| crystal | symmetry | case | observed | theory | remark | result |
|---|---|---|---|---|---|---|
| Ca5Se4Te | I4/m | - | - | HSE06 | - | calculated direct band gap 3.346 eV; harmonic mean of the directional hole effective masses 0.400 mₑ |
| Sr2OsZnO6 | C2/m | - | - | PBEsol | - | mean atomic volume 12.3 A^3/atom |
| Mn2C | Pnnm | spins up-up-down-down | - | HSE06 | doubtful: it includes the strain energy of another functional's geometry | energy relative to the ferromagnetically initialized state 370.0 meV per Mn atom |
| B2Al5As4Sb3 | R3m | - | - | r2SCAN | - | mean atomic volume 22.8 A^3/atom |
| TaMoPt4 | Pmmm | - | - | revTPSS | doubtful: it includes the strain energy of another functional's geometry | enthalpy of formation -0.56 eV/atom |
| BaHSeI | P63mc | on the lattice of BaHSI | - | HSE06 | - | calculated band gap 4.33 eV |
| Lu6TeO12 | R-3 | - | - | PBEsol | - | harmonic mean of the directional hole effective masses 2.099 mₑ |
| MnO4 | P2/m | spins alternating (001) planes | - | HSE06+D3(BJ) | - | calculated band gap 0.00 eV |
| KYbS2 | P63/mmc | - | KYbS2 (R-3m): volume = 24.70 Å³/atom (301 K, diffraction) | SCAN+rVV10 | - | mean atomic volume 24.3 A^3/atom |
| Cs2MoBr5I | I4mm | - | - | HSE06 | doubtful: the run may have ended in a false, metastable or unconverged electronic or spin state | largest atomic spin magnetic moment 1.865 μB |
| NaIn3P2Te2 | P-4m2 | - | - | PBEsol | without LO-TO splitting | highest-frequency Γ mode without LO–TO splitting 307 cm-1 |
| Pt2NiAuAl6 | P3m1 | - | - | r2SCAN+rVV10 | - | mean atomic volume 15.5 A^3/atom |
| CsRbCaH4 | Cmcm | - | - | AM05 | - | mean atomic volume 22.5 A^3/atom |
| AgTlGeF6 | F-43m | - | - | PBEsol | - | ⟨ε_∞⟩ 2.740; static refractive index n(0) averaged over directions 1.655; birefringence Δn (n_e − n_o) 0.000 |
| PdPtNi6 | P-6m2 | spins ferromagnetic | - | PBEsol | - | a-axis length 5.084 angstrom; c 4.144 angstrom; calculated density 11.70 g/cm3; nearest-neighbor distance averaged over all atoms 2.491 angstrom |
| C8H24Al2N2 | P21/c | - | volume = 9.71 Å³/atom (293 K, diffraction) | PET-OMat-S+D3(BJ) (machine-learned potential) | - | mean atomic volume 8.9 A^3/atom |
| MnCoZn2 | I4/mmm | at 6 GPa | - | WC | - | calculated band gap 0.00 eV |
| ScBiS2 | C2/c | - | - | r2SCAN | - | mean atomic volume 24.8 A^3/atom |
| wurtz-kesterite Ag2FeSiS4 | - | spins up-up-down-down | - | r2SCAN | - | net magnetic moment μ 0.00 μB/atom |
| Ba2Mn2Rh2As3P | C2 | at 4.5 GPa | - | r2SCAN+rVV10 | - | density of electronic states g(E) within roughly 0.2 eV on either side of the Fermi level 0.519 states/eV per atom |
| Co2Al2Si | P-3m1 | - | - | mBEEF | - | mean atomic volume 12.5 A^3/atom |
| Mo2Co3Al | Cmmm | at 2 GPa | - | vdW-DF-cx | - | calculated band gap 0.00 eV |
| Pb3CdSeTe3 | Cm | +1% biaxial strain in the (001) plane | - | r2SCAN | - | mean atomic volume 32.6 A^3/atom |
| Sc2FeGa4Sn2 | I4/mmm | -0.75% biaxial strain in the (001) plane | - | r2SCAN+SOC | doubtful | density of electronic states g(E) within roughly 0.2 eV on either side of the Fermi level 0.246 states/eV per atom |
| HfSeHBr | R3m | - | - | r2SCAN+D3(BJ) | - | a-axis length 3.553 angstrom; c 20.42 angstrom; calculated density 7.551 g/cm3; nearest-neighbor distance averaged over all atoms 2.376 angstrom |
| TaWMo4CuIr | Pmm2 | +1% biaxial strain in the (010) plane | - | PBEsol | doubtful: the average over energy may be far from the value at the Fermi level itself, and can even change the other way | density of electronic states g(E) within roughly 0.2 eV on either side of the Fermi level 1.145 states/eV per atom |
| Ga3Se2S | P3m1 | +1.5% biaxial strain in the (0001) plane, other dimensions held | - | rev-vdW-DF2 | - | conduction-band effective mass 0.12 mₑ |
| La2GeBr2 | P-3m1 | - | - | rev-vdW-DF2 | - | calculated band gap 0.34 eV |
| Nb2MnIr2NiAl2 | P-4m2 | - | - | HSE06 | - | calculated band gap 0.00 eV |
| θ-aluminum(III) oxide | - | - | band gap = 7.4 eV (θ) | M06 | - | calculated band gap 7.58 eV |
| SrPbBi4O8 | Cm | - | - | r2SCAN+D3(BJ) | - | enthalpy of formation -1.60 eV/atom |
| VCoGe | P63mc | - | - | PET-OMat-S (machine-learned potential) | - | wavenumber of the lowest-lying optical phonon at the Brillouin zone centre (negative if imaginary) 119.8 cm-1 |